First-principles data

formula & symmetry & system & functional & remark & calculated energy band gap [eV] & experimental value \\
\hline
As1 Te2 & C2/m & - & HSE06 hybrid DFT & - & 0.70 & - \\
Au1 Pt2 Zn6 & C2/m & (100)-oriented surface, 8.1 Å film & r2SCAN+SOC & - & 0.00 & - \\
Hf1 O8 Ti1 Zr2 & Imm2 & (100)-oriented surface, 10.1 Å film & HSE06 hybrid DFT & doubtful: a label or description may not fit the structure that was computed & 3.26 & - \\
Be2 Mg1 S3 & Cc & (010)-oriented surface, 5.5 Å film & HSE06 hybrid DFT & - & 3.93 & - \\
Se1 Te3 W2 & Pmc2₁ & atomically thin sheet, 3 layers & HSE12s & - & 0.93 & - \\
Ge4 Ti3 Zr2 & P2₁/c & - & HSE06 hybrid DFT & - & 0.00 & - \\
Ba2 H1 Sb1 & P4/nmm & - & HSE06 hybrid DFT & - & 1.23 & - \\
alpha-Co₂Si & - & (110)-oriented surface, 8.8 Å film & HSE06 hybrid DFT & - & 0.00 & bulk Co2Si (Pnma): band gap 0 eV (metallic, no gap) \\
Hf6 Mn1 Zn5 & Immm & - & HSE12 & - & 0.00 & - \\
Cs2 Pb2 Se4 Sr1 & C2/m & (100)-oriented surface, 8.3 Å film & r2SCAN meta-GGA & - & 1.88 & - \\
2H-SnS2 & P-3m1 & - & DD-RSH-CAM & - & 2.68 & optical gap 2.29 eV (300 K, piezoreflectance) \\
Nb2 Te1 & C2/m & - & HSE06 hybrid DFT & - & 0.00 & - \\